First-principles data

1. cubic diamond (C), -2% equibiaxial strain in (001): PET-OMAD-S+D3(BJ) (machine-learned potential) mean κ_lat (T = 300 K) 2463 W/(m·K), κL perpendicular to c at 300 K 2450 W/(m·K), lattice thermal conductivity in the c direction at 300 K 2488 W/(m·K), Tr(κL)/3 at 300 K with zero isotopic mass variance 3216 W/(m·K); vs experiment: unstrained C (Fd-3m): thermal conductivity = 2200 W/(m K) (300 K); unstrained C (diamond, Fd-3m): thermal conductivity = 2000 W/(m K) (293 K), thermal conductivity = 2000 W/(m K)
2. antifluorite Na2O, pressurized to 10 GPa: PET-OMAD-S (machine-learned potential) mean κ_lat (T = 300 K) 20.13 W/(m·K), Tr(κL)/3 at 300 K with zero isotopic mass variance 20.13 W/(m·K)
3. zincblende GaP, pressurized to 1.5 GPa: PET-MAD-S 1.6 (machine-learned potential) mean κ_lat (T = 300 K) 109.7 W/(m·K), Tr(κL)/3 at 300 K with zero isotopic mass variance 121.8 W/(m·K); vs experiment: GaP (zincblende, F-43m) at ambient pressure: thermal conductivity = 77 W/(m K) (298 K)
4. Be2 Mg1 N2 (P-3m1), under uniaxial strain of -1% in the [0001] direction: PET-MAD-S 1.6 (machine-learned potential) mean κ_lat (T = 300 K) 40.21 W/(m·K), κL perpendicular to c at 300 K 45.31 W/(m·K), lattice thermal conductivity in the c direction at 300 K 30.02 W/(m·K), Tr(κL)/3 at 300 K with zero isotopic mass variance 42.28 W/(m·K)
5. fluorite CdF2 (Fm-3m), pressurized to 3 GPa: PET-OMAD-S+D3(BJ) (machine-learned potential) mean κ_lat (T = 300 K) 5.894 W/(m·K), Tr(κL)/3 at 300 K with zero isotopic mass variance 5.920 W/(m·K); vs experiment: CdF2 (Fm-3m) at ambient pressure: thermal conductivity = 4.4 W/(m K) (300 K, steady-state longitudinal heat flow)
6. Cd1 Cl2 (R-3m): PET-MAD-S 1.6+D3(BJ) (machine-learned potential) mean κ_lat (T = 300 K) 2.641 W/(m·K), κL perpendicular to c at 300 K 3.424 W/(m·K), lattice thermal conductivity in the c direction at 300 K 1.074 W/(m·K), Tr(κL)/3 at 300 K with zero isotopic mass variance 2.662 W/(m·K)
7. wurtzite MgSe (P6_3mc): PET-OMAD-S (machine-learned potential) mean κ_lat (T = 300 K) 12.35 W/(m·K), κL perpendicular to c at 300 K 11.71 W/(m·K), lattice thermal conductivity in the c direction at 300 K 13.62 W/(m·K), Tr(κL)/3 at 300 K with zero isotopic mass variance 12.98 W/(m·K)
8. Al2 As1 Sb1 (P-4m2), under uniaxial strain of -2.4% in the [001] direction: PET-OMat-S (machine-learned potential) mean κ_lat (T = 300 K) 37.45 W/(m·K), κL perpendicular to c at 300 K 39.70 W/(m·K), lattice thermal conductivity in the c direction at 300 K 32.95 W/(m·K), Tr(κL)/3 at 300 K with zero isotopic mass variance 38.05 W/(m·K)
9. Be8 S3 Se5 (I-4m2): PET-MAD-S 1.6+D3(BJ) (machine-learned potential) mean κ_lat (T = 300 K) 61.08 W/(m·K), κL perpendicular to c at 300 K 61.68 W/(m·K), lattice thermal conductivity in the c direction at 300 K 59.88 W/(m·K), Tr(κL)/3 at 300 K with zero isotopic mass variance 79.60 W/(m·K)
10. beta-KBiS2: PET-MAD-S 1.6 (machine-learned potential) mean κ_lat (T = 300 K) 1.819 W/(m·K), κL perpendicular to c at 300 K 2.069 W/(m·K), lattice thermal conductivity in the c direction at 300 K 1.319 W/(m·K), Tr(κL)/3 at 300 K with zero isotopic mass variance 1.821 W/(m·K)
11. K1 Li1 Se1 (P4/nmm): PET-MAD-S 1.6 (machine-learned potential) mean κ_lat (T = 300 K) 3.600 W/(m·K), κL perpendicular to c at 300 K 4.337 W/(m·K), lattice thermal conductivity in the c direction at 300 K 2.127 W/(m·K), Tr(κL)/3 at 300 K with zero isotopic mass variance 3.747 W/(m·K)
12. delafossite ScCuO2 (R-3m): PET-MAD-S 1.6 (machine-learned potential) mean κ_lat (T = 300 K) 26.79 W/(m·K), κL perpendicular to c at 300 K 20.56 W/(m·K), lattice thermal conductivity in the c direction at 300 K 39.26 W/(m·K), Tr(κL)/3 at 300 K with zero isotopic mass variance 27.37 W/(m·K)
13. rutile MgF2, pressurized to 4 GPa: PET-OMat-S (machine-learned potential) mean κ_lat (T = 300 K) 20.39 W/(m·K), κL perpendicular to c at 300 K 17.05 W/(m·K), lattice thermal conductivity in the c direction at 300 K 27.06 W/(m·K), Tr(κL)/3 at 300 K with zero isotopic mass variance 20.67 W/(m·K); vs experiment: MgF2 (P42/mnm) at ambient pressure: thermal conductivity = 15 W/(m K) (293 K), thermal conductivity = 21 W/(m K) (single crystal, in the basal plane), thermal conductivity = 30 W/(m K) (single crystal, along c)
14. rocksalt BaSe, under uniaxial strain of -1% in the [111] direction: PET-OMat-S (machine-learned potential) mean κ_lat (T = 300 K) 6.701 W/(m·K), κL perpendicular to c at 300 K 6.686 W/(m·K), lattice thermal conductivity in the c direction at 300 K 6.731 W/(m·K), Tr(κL)/3 at 300 K with zero isotopic mass variance 6.839 W/(m·K)
15. wurtzite MgTe: PET-OMAD-S (machine-learned potential) mean κ_lat (T = 300 K) 8.482 W/(m·K), κL perpendicular to c at 300 K 8.026 W/(m·K), lattice thermal conductivity in the c direction at 300 K 9.393 W/(m·K), Tr(κL)/3 at 300 K with zero isotopic mass variance 8.756 W/(m·K)
16. K2PdC2 (P-3m1), +1.5% uniaxial strain along [0001]: PET-OMAD-S (machine-learned potential) mean κ_lat (T = 300 K) 5.795 W/(m·K), κL perpendicular to c at 300 K 1.860 W/(m·K), lattice thermal conductivity in the c direction at 300 K 13.67 W/(m·K), Tr(κL)/3 at 300 K with zero isotopic mass variance 5.968 W/(m·K)
17. Fe1 Sb1 V1 (F-43m), pressurized to 4 GPa: PET-MAD-S 1.6 (machine-learned potential) mean κ_lat (T = 300 K) 21.55 W/(m·K), Tr(κL)/3 at 300 K with zero isotopic mass variance 21.75 W/(m·K); vs experiment: Fe1 Sb1 V1 (half-Heusler, F-43m) at ambient pressure: thermal conductivity = 13 W/(m K) (298 K)
18. Cd1 S3 Zn2 (P3m1): PET-OMAD-S (machine-learned potential) mean κ_lat (T = 300 K) 11.38 W/(m·K), κL perpendicular to c at 300 K 12.00 W/(m·K), lattice thermal conductivity in the c direction at 300 K 10.14 W/(m·K), Tr(κL)/3 at 300 K with zero isotopic mass variance 12.04 W/(m·K)
19. rocksalt PbS, pressurized to 1 GPa: PBEsol mean κ_lat (T = 300 K) 2.430 W/(m·K), Tr(κL)/3 at 300 K with zero isotopic mass variance 2.433 W/(m·K); vs experiment: PbS (Fm-3m) at ambient pressure: thermal conductivity = 2.3 W/(m K) (300 K)
20. B1 BaTe: PET-MAD-S 1.6 (machine-learned potential) mean κ_lat (T = 300 K) 8.045 W/(m·K), Tr(κL)/3 at 300 K with zero isotopic mass variance 8.263 W/(m·K)
21. zincblende AlP: PBEsol mean κ_lat (T = 300 K) 84.22 W/(m·K), Tr(κL)/3 at 300 K with zero isotopic mass variance 84.22 W/(m·K); vs experiment: thermal conductivity = 0.9 W/(cm K), or 90 W/(m K) (zincblende)
22. antifluorite Li2Se, under uniaxial strain of +1% in the [111] direction: PET-MAD-S 1.6 (machine-learned potential) mean κ_lat (T = 300 K) 10.75 W/(m·K), κL perpendicular to c at 300 K 10.95 W/(m·K), lattice thermal conductivity in the c direction at 300 K 10.35 W/(m·K), Tr(κL)/3 at 300 K with zero isotopic mass variance 11.67 W/(m·K)
23. B1 Li1 O4 Si1 (I-4): PET-OMAD-S (machine-learned potential) mean κ_lat (T = 300 K) 21.12 W/(m·K), κL perpendicular to c at 300 K 21.94 W/(m·K), lattice thermal conductivity in the c direction at 300 K 19.49 W/(m·K), Tr(κL)/3 at 300 K with zero isotopic mass variance 21.53 W/(m·K)
24. As2 Cd1 (I4_122): PET-MAD-S 1.6 (machine-learned potential) mean κ_lat (T = 300 K) 3.093 W/(m·K), κL perpendicular to c at 300 K 2.468 W/(m·K), lattice thermal conductivity in the c direction at 300 K 4.342 W/(m·K), Tr(κL)/3 at 300 K with zero isotopic mass variance 3.112 W/(m·K)